{"compound": "Ag2PS3", "space_group": "P312", "method": "r2SCAN+D4", "crystal density [g/cm^3]": 4.46}
{"compound": "TlSbP2Se6", "space_group": "P-31c, no. 163", "method": "r2SCAN+rVV10", "formation energy per atom [eV/atom]": -0.21}
{"compound": "VBiO4", "space_group": "Cc, no. 9", "method": "PBE", "volume [Å³/atom]": 14.0, "experiment": "VBiO4 (Pbcn): volume 13.46 Å³/atom (diffraction)"}
{"compound": "Bi2PbPd", "space_group": "Cmce, no. 64", "method": "r2SCAN", "volume [Å³/atom]": 26.7}
{"compound": "SnRuW", "space_group": "F-43m, no. 216", "method": "r2SCAN", "volume [Å³/atom]": 18.8}
{"compound": "BePt3Sc3Si2", "space_group": "P-62m, no. 189", "method": "r2SCAN", "volume [Å³/atom]": 15.7}
{"compound": "Au3RbSe2", "space_group": "P-3m1, no. 164", "method": "r2SCAN", "crystal density [g/cm^3]": 7.78, "energy relative to competing phases [meV per atom]": -23, "crystal binding energy relative to isolated atoms [eV/atom]": 3.18}
{"compound": "Bi6PbTe10", "space_group": "R-3m, no. 166", "method": "r2SCAN+rVV10", "crystal density [g/cm^3]": 7.66, "energy relative to competing phases [meV per atom]": -1, "crystal binding energy relative to isolated atoms [eV/atom]": 2.85}
{"compound": "K2Te3", "space_group": "Imma", "method": "HSE06", "theoretical direct band gap [eV]": 0.83}
{"compound": "AlAg2TlS4", "space_group": "I-4, no. 82", "method": "r2SCAN+rVV10", "crystal density [g/cm^3]": 5.18, "energy relative to competing phases [meV per atom]": 27, "crystal binding energy relative to isolated atoms [eV/atom]": 3.64}
{"compound": "FePS4", "space_group": "C2/m, no. 12", "method": "r2SCAN+rVV10", "maximum local moment m_max [μB]": 3.62, "net magnetization [T]": 0.00, "ferromagnetic stabilization energy relative to the lowest competing magnetic order [meV per magnetic atom]": -160}
{"compound": "Mn3TiP2", "space_group": "P2_1/m, no. 11", "method": "r2SCAN", "crystal density [g/cm^3]": 5.95, "energy relative to competing phases [meV per atom]": 20, "crystal binding energy relative to isolated atoms [eV/atom]": 4.31, "density of states at the Fermi energy [per eV per atom]": 0.55}